Computed values

When γ-MnO2 (C2/m, monoclinic) is calculated with MACE-MPA-0 (machine-learned potential) (remark: not the ground state), the isotropic shear modulus μ (Hill approximation) is 62.00 GPa, the polycrystalline Young's modulus (Hill) is 158.4 GPa, the ν (Hill average) is 0.277, the aggregate compressional wave velocity V_P is 6.599 km s⁻¹, the S-wave velocity of the polycrystalline material is 3.663 km s⁻¹ and the Debye temperature derived from elastic moduli is 556.2 K.

We ran DFT (PBEsol) on CdZn4SeTe4 (Imm2, orthorhombic) and found that its isotropic shear modulus μ (Hill approximation) is 22.28 GPa, its polycrystalline Young's modulus (Hill) is 58.30 GPa, its ν (Hill average) is 0.308, its aggregate compressional wave velocity V_P is 3.742 km s⁻¹ and its S-wave velocity of the polycrystalline material is 1.971 km s⁻¹.

When InBi4Se7 (P-3m1) is calculated with GFN1-xTB (tight binding), the isotropic shear modulus μ (Hill approximation) is 15.70 GPa, the polycrystalline Young's modulus (Hill) is 42.19 GPa, the C11 is 78.86 GPa, the C12 is 33.38 GPa, the C13 is 35.02 GPa and the C33 is 49.94 GPa.

When TiSSe4O12 (P-1, triclinic) is calculated with MACE-MPA-0 (machine-learned potential), the isotropic shear modulus μ (Hill approximation) is 20.91 GPa, the polycrystalline Young's modulus (Hill) is 52.64 GPa, the ν (Hill average) is 0.258, the aggregate compressional wave velocity V_P is 4.161 km s⁻¹, the S-wave velocity of the polycrystalline material is 2.375 km s⁻¹ and the Debye temperature derived from elastic moduli is 321.3 K.

When Pb4CdTe5 (C2/m, monoclinic) is calculated with MACE-MPA-0 (machine-learned potential), the isotropic shear modulus μ (Hill approximation) is 17.13 GPa, the polycrystalline Young's modulus (Hill) is 44.84 GPa, the ν (Hill average) is 0.309, the aggregate compressional wave velocity V_P is 2.833 km s⁻¹, the S-wave velocity of the polycrystalline material is 1.489 km s⁻¹ and the Debye temperature derived from elastic moduli is 153.1 K.

When HfTi3Al8 (Cm) is calculated with PET-OMat-S (machine-learned potential), the isotropic shear modulus μ (Hill approximation) is 72.76 GPa, the polycrystalline Young's modulus (Hill) is 176.9 GPa, the ν (Hill average) is 0.216, the aggregate compressional wave velocity V_P is 6.651 km s⁻¹, the S-wave velocity of the polycrystalline material is 4.004 km s⁻¹ and the Debye temperature derived from elastic moduli is 518.9 K.

When RuO2 (C2/m) is calculated with MACE-MPA-0 (machine-learned potential), the isotropic shear modulus μ (Hill approximation) is 46.12 GPa, the polycrystalline Young's modulus (Hill) is 125.5 GPa, the ν (Hill average) is 0.360, the aggregate compressional wave velocity V_P is 5.775 km s⁻¹, the S-wave velocity of the polycrystalline material is 2.700 km s⁻¹ and the Debye temperature derived from elastic moduli is 399.3 K. Experiment gives RuO2 (P42/mnm) a Debye temperature of 587 K (single crystal, calorimetric, T^3 term of specific heat).

When Ir8Pt (I4/mmm, tetragonal) is calculated with PET-OMat-S (machine-learned potential), the isotropic shear modulus μ (Hill approximation) is 188.1 GPa, the polycrystalline Young's modulus (Hill) is 472.4 GPa, the C11 is 584.5 GPa, the C12 is 162.1 GPa, the C13 is 219.4 GPa and the C33 is 529.5 GPa.

When TiSeS4 (P2/m) (on the lattice of ZrSeS4) is calculated with PET-OMAD-S+D3(BJ) (machine-learned potential), the isotropic shear modulus μ (Hill approximation) is 19.43 GPa, the polycrystalline Young's modulus (Hill) is 44.65 GPa and the ν (Hill average) is 0.149.

When SrNiPdSi (P-3m1) is calculated with PET-OMat-S (machine-learned potential), the isotropic shear modulus μ (Hill approximation) is 23.63 GPa, the polycrystalline Young's modulus (Hill) is 63.78 GPa, the relative energy E_rel (reference: R3m structure) is 1.10 meV per atom, the ν (Hill average) is 0.350, the aggregate compressional wave velocity V_P is 4.191 km s⁻¹ and the S-wave velocity of the polycrystalline material is 2.015 km s⁻¹.

We ran MACE-MPA-0 (machine-learned potential) on Ti2Co4ZnAl (P4/mmm) and found that its isotropic shear modulus μ (Hill approximation) is 74.38 GPa, its polycrystalline Young's modulus (Hill) is 195.9 GPa, its C11 is 288.7 GPa, its C12 is 100.2 GPa, its C13 is 156.4 GPa and its C33 is 205.6 GPa.

We ran SevenNet-l3i5 (machine-learned potential) on YAgO2 (R-3m, rhombohedral) and found that its isotropic shear modulus μ (Hill approximation) is 28.63 GPa, its polycrystalline Young's modulus (Hill) is 78.76 GPa, its C11 is 155.0 GPa, its C12 is 59.10 GPa, its C13 is 73.56 GPa and its C33 is 260.0 GPa.

When Ti7Co (Im-3m, cubic) is calculated with PET-OMat-S (machine-learned potential), the isotropic shear modulus μ (Hill approximation) is 18.05 GPa, the polycrystalline Young's modulus (Hill) is 51.30 GPa, the C11 is 127.3 GPa, the C12 is 99.47 GPa, the C44 is 21.47 GPa and the ν (Hill average) is 0.421.

When CS2 (P42/mnm) is calculated with DFT-LDA, the isotropic shear modulus μ (Hill approximation) is 2.76 GPa, the polycrystalline Young's modulus (Hill) is 7.52 GPa, the C11 is 9.75 GPa, the C12 is 8.28 GPa and the C13 is 8.35 GPa.

We ran PET-OMat-S (machine-learned potential) on Ag2PbS3 (Cc, monoclinic) and found that its isotropic shear modulus μ (Hill approximation) is 9.61 GPa, its polycrystalline Young's modulus (Hill) is 27.01 GPa, its ν (Hill average) is 0.405, its aggregate compressional wave velocity V_P is 3.293 km s⁻¹, its S-wave velocity of the polycrystalline material is 1.318 km s⁻¹ and its Debye temperature derived from elastic moduli is 150.1 K.

We ran PET-OMAD-S (machine-learned potential) on RbAgHgS2 (I-4m2, tetragonal) and found that its isotropic shear modulus μ (Hill approximation) is 11.45 GPa, its polycrystalline Young's modulus (Hill) is 30.38 GPa, its C11 is 64.43 GPa, its C12 is 16.50 GPa, its C13 is 17.40 GPa and its C33 is 38.49 GPa.

When Cd3ZnS2Te2 (Pm, monoclinic) is calculated with MACE-MPA-0 (machine-learned potential), the isotropic shear modulus μ (Hill approximation) is 15.57 GPa, the polycrystalline Young's modulus (Hill) is 41.74 GPa, the ν (Hill average) is 0.340, the aggregate compressional wave velocity V_P is 3.561 km s⁻¹, the S-wave velocity of the polycrystalline material is 1.753 km s⁻¹ and the Debye temperature derived from elastic moduli is 189.5 K.

We ran SevenNet-l3i5 (machine-learned potential) on NaRhBr6 (R-3, rhombohedral) and found that its isotropic shear modulus μ (Hill approximation) is 3.23 GPa, its polycrystalline Young's modulus (Hill) is 8.89 GPa, its C11 is 18.25 GPa, its C12 is 9.23 GPa, its C13 is 10.50 GPa and its C33 is 13.45 GPa.

We ran MACE-MPA-0 (machine-learned potential) on Ta2Rh2In (I4/mmm, tetragonal) and found that its isotropic shear modulus μ (Hill approximation) is 44.13 GPa, its polycrystalline Young's modulus (Hill) is 119.0 GPa, its C11 is 217.4 GPa, its C12 is 129.5 GPa, its C13 is 97.97 GPa and its C33 is 140.3 GPa.

We ran DFT (PBEsol) on KOsAlH6 (P312, trigonal) and found that its isotropic shear modulus μ (Hill approximation) is 20.37 GPa, its polycrystalline Young's modulus (Hill) is 53.67 GPa, its C11 is 130.9 GPa, its C12 is 53.49 GPa and its C13 is 13.78 GPa.

When Zr2MnFeIr2Al2 (P-4m2, tetragonal) is calculated with r2SCAN+rVV10 (remark: doubtful), the isotropic shear modulus μ (Hill approximation) is 61.94 GPa, the polycrystalline Young's modulus (Hill) is 166.0 GPa, the C11 is 281.0 GPa, the C12 is 86.49 GPa, the C13 is 153.5 GPa and the C33 is 210.8 GPa.

We ran PET-OMat-S (machine-learned potential) on URhSn5 (P4/mmm, tetragonal) and found that its isotropic shear modulus μ (Hill approximation) is 21.79 GPa, its polycrystalline Young's modulus (Hill) is 59.14 GPa, its C11 is 98.43 GPa, its C12 is 58.51 GPa, its C13 is 51.07 GPa and its C33 is 101.3 GPa.

When Hg3Zn5S6Te2 (P3m1, trigonal) is calculated with DFT (r2SCAN), the isotropic shear modulus μ (Hill approximation) is 22.54 GPa, the polycrystalline Young's modulus (Hill) is 60.17 GPa, the C11 is 89.95 GPa, the C12 is 45.86 GPa, the C13 is 40.38 GPa and the C33 is 115.9 GPa.

We ran PET-OMat-S (machine-learned potential) on Co9InSn2 (P4/mmm, tetragonal) and found that its isotropic shear modulus μ (Hill approximation) is 43.62 GPa, its polycrystalline Young's modulus (Hill) is 119.0 GPa, its C11 is 173.8 GPa, its C12 is 133.2 GPa, its C13 is 132.4 GPa and its C33 is 172.9 GPa.